ordered Ge0.5Si0.5O2 (#65), P = 6 GPa
functional: PET-OMat-S (machine-learned potential)
volume per atom: 8.7 Å3/atom

AlGaAsSb (#160), P = 3 GPa
functional: PET-MAD-S 1.6 (machine-learned potential)
volume per atom: 24.7 Å3/atom

silica (SiO2) (#15)
functional: rigid-ion Morse (force field)
volume per atom: 13.3 Å3/atom
measured: SiO2 (P3221): volume 12.56 Å³/atom (diffraction)

NbN (P63mc)
functional: GGA-PBEsol
volume per atom: 12.9 Å3/atom
measured: NbN (Fm-3m): volume 10.57 Å³/atom (diffraction)

Ga8ScSr (#12)
functional: GGA-PBEsol
volume per atom: 19.6 Å3/atom

Ni2CoFe (#25)
functional: RPBE
volume per atom: 11.4 Å3/atom

chromium(II,III) fluoride (Cr2F5) (#15)
functional: MACE-MPA-0 (machine-learned potential)
volume per atom: 13.5 Å3/atom
measured: volume 12.85 Å³/atom (diffraction)

WSSe (#160)
functional: GFN1-xTB (tight binding)
volume per atom: 17.5 Å3/atom